First-principles data

C2 La1 Zr1 (R-3m) by PBEsol => volume 15.8 Å³/atom
Ge4 In2 Sr3 (C2/m) by PET-OMAD-S (machine-learned potential) => volume 26.0 Å³/atom
Al4 In1 P1 Sb4 (I-4) by MACE-MPA-0 (machine-learned potential) => volume 28.6 Å³/atom
Si7C5Ge2 (R3m), at 4 GPa by rVV10 => volume 13.3 Å³/atom
iron antimonate (I4_1md) by HSE06 => volume 11.0 Å³/atom
Bi2 Mg1 O6 (C2/m) by CHGNet 0.3.0+D3(BJ) (machine-learned potential) => volume 14.1 Å³/atom
Ag2 B1 In1 S4 (I-4) by optPBE-vdW => volume 20.9 Å³/atom
Ba1 O6 Sr1 Zr2 (R3m) by PBEsol => volume 14.4 Å³/atom
Pb2SnZnTe4 (P4/mmm) by r2SCAN => volume 31.8 Å³/atom
As1 K1 Sn1 (P6_3mc), +1% equibiaxial strain in (10-10) by LDA => volume 29.8 Å³/atom; vs measured: unstrained As1 K1 Sn1 (P63mc): volume 31.21 Å³/atom (diffraction)
Mn2Ni3Ge (P63/mmc) by PET-OMat-S (machine-learned potential) => volume 12.6 Å³/atom
zinc sulfide (P6_3mc) by PBEsol => volume 19.2 Å³/atom; vs measured: volume 19.78 Å³/atom (16-layer polytype, diffraction)